DFT results

A bismuth atom occupying an antimony lattice site (site 2 of 4) in Al8As3Sb5 in Pm, monoclinic (on 1 of 20 sublattice sites) was studied in PBEsol, where its energy of substitution equals 0.51 eV.

Neutral antisite chromium on the rhodium sublattice (site 2 of 2) in CrMnRh6 in P-6m2, hexagonal (24 atoms per supercell) was studied in r²SCAN, where its density of states within about 0.4 eV of the Fermi energy equals 1.157 states/eV per atom, its spin polarization near the Fermi level equals 39.65 %, its cell spin magnetic moment equals 16.79 μ_B and its maximum atom-resolved spin moment equals 3.856 μ_B.

A phosphorus atom occupying a gallium lattice site in SC16 gallium monoarsenide (on 1 of 16 sublattice sites) was studied in TM, where its calculated ε(lowest unoccupied) − ε(highest occupied) equals 0.096 eV.

Within PBEsol, a neutral Y-on-Cu antisite in YNiCuZn in R3m (32-atom cell, from the pure elements) is found to have an E_f of 1.12 eV.

A lead atom occupying an indium lattice site (6-fold site) in Pd2In3 in P-3m1, trigonal (on 1 of 18 sublattice sites) was studied in MS-PBEl (remark: doubtful: it includes the strain energy of another functional's geometry), where its energy of substitution equals 0.90 eV.

Within r²SCAN, a strontium atom occupying a barium lattice site in Ba2Zn3In4Sn in P-4m2, tetragonal (dopant: Sr, 10%) is found to have a density of states within about 0.4 eV of the Fermi energy of 0.374 states/eV per atom.

the (11-20) MnFe2Ni surface in P3m1, trigonal (3.7 Å thick film) was studied in LDA, where its calculated energy band gap equals 0.00 eV.

Within HSE12, the (10-10) FeNi2 surface in P-62m, hexagonal (11.7 Å thick film) is found to have a calculated energy band gap of 0.00 eV.

Within mTASK, AsSeCl in P63mc, hexagonal is found to have an effective mass of electrons of 0.38 m₀.

Within r²SCAN, the (10-10) surface of LaNi2Ga in P63/mmc (14.4 Å film) is found to have a work function of 3.31 eV.

the (10-10) La3Rh2AgIn3 surface in P-62m, hexagonal (19.6 Å thick film) was studied in SG4, where its work function equals 2.60 eV.

the (110) LiGaSi surface in F-43m, cubic (16.4 Å thick film) was studied in PET-OMat-S+D3(BJ) (machine-learned potential), where its γ_surf equals 1.09 J m⁻².

Within r²SCAN+D3(BJ), a neutral native sulfur interstitial in Hf2ZrNbS8 in Pm, monoclinic (24 atoms per supercell) is found to have a largest host-atom relaxation distance of 1.024 Å.

In experiments on undoped SiC (8-layer polytype, P63mc), the band gap is 2.8 eV (optical). Sn substituting for Si (site 4 of 4) in 8H-SiC in P63mc (3.12% Sn) was studied in HSE06, where its calculated width of the largest electronic gap close to E_F equals 2.510 eV and its calculated ε(lowest unoccupied) − ε(highest occupied) equals 2.510 eV.

the (110) Fe4Rh5Zn surface in P4/mmm, tetragonal (8.4 Å thick film) was studied in WC (remark: doubtful: it includes the strain energy of another functional's geometry), where its γ_surf equals 2.30 J m⁻².

Within PBEsol, the (001) Y2Hf2N3 surface in C2/m, monoclinic (5.5 Å thick film) is found to have a density of states within about 0.2 eV of the Fermi energy of 0.822 states/eV per atom.